Ir9Pt (P-6m2)
functional: MACE-MPA-0 (machine-learned potential)
mean atomic volume: 14.6 Å^3/atom

ordered Mg₀.₇₅Cd₀.₂₅F₂ (Cmmm, orthorhombic), +1.5% biaxial strain in the (100) plane
functional: PET-OMat-S (machine-learned potential)
mean atomic volume: 12.8 Å^3/atom

Ca₈Ni₃Pt (Pm, monoclinic)
functional: PET-MAD-S 1.6 (machine-learned potential)
mean atomic volume: 29.5 Å^3/atom

FeTeCl₇ (P1, triclinic)
functional: PET-OMat-S+D3(BJ) (machine-learned potential)
mean atomic volume: 28.3 Å^3/atom
observed: volume = 29.35 Å³/atom (diffraction)

Cs₂UO₄ (I4/mmm, tetragonal), +0.75% biaxial strain in the (001) plane
functional: r²SCAN+D3(BJ)
mean atomic volume: 20.6 Å^3/atom

zircon-type LuVO4 (I41/amd), +1.5% biaxial strain in the (001) plane
functional: PET-MAD-S 1.6 (machine-learned potential)
mean atomic volume: 13.0 Å^3/atom
observed: unstrained LuVO4 (I41/amd): volume = 12.80 Å³/atom (298 K, diffraction)

YScInN₃ (Imm2, orthorhombic), +1.5% uniaxial strain along [001]
functional: PET-OMat-S (machine-learned potential)
mean atomic volume: 13.2 Å^3/atom

87R-SiC (R3m, rhombohedral), +1.5% uniaxial strain along [1-100]
functional: HSE06
mean atomic volume: 10.4 Å^3/atom
observed: unstrained SiC (R3m): volume = 10.35 Å³/atom (diffraction)

UCuC₂ (P4/nmm, tetragonal)
functional: MACE-MPA-0 (machine-learned potential)
mean atomic volume: 11.6 Å^3/atom

Pt₅CuP (P4/mmm, tetragonal), +0.75% biaxial strain in the (001) plane
functional: vdW-DF-C09
mean atomic volume: 14.9 Å^3/atom

Nd2CuO4 (I4/mmm)
functional: GGA-PBEsol
mean atomic volume: 12.7 Å^3/atom
observed: volume = 13.45 Å³/atom (20 K, diffraction)

ordered Hg₀.₆Zn₀.₄S (I-4m2, tetragonal)
functional: LDA
mean atomic volume: 22.3 Å^3/atom